First-principles data

When K₂Se₆Sn₂Zn in P4/ncc, #130 is calculated with SCAN, the lattice constant a is 8.247 Å and the cell parameter along the c axis is 19.610 Å. In experiments on K2Se6Sn2Zn (P4/ncc), a = 8.151, c = 19.57 Å (293 K, diffraction). We ran HSE06+D3 on Fe₂SnV in Fm3̄m, #225 and found that its lattice constant a is 6.004 Å. As measured, it has a = 5.959 Å (diffraction).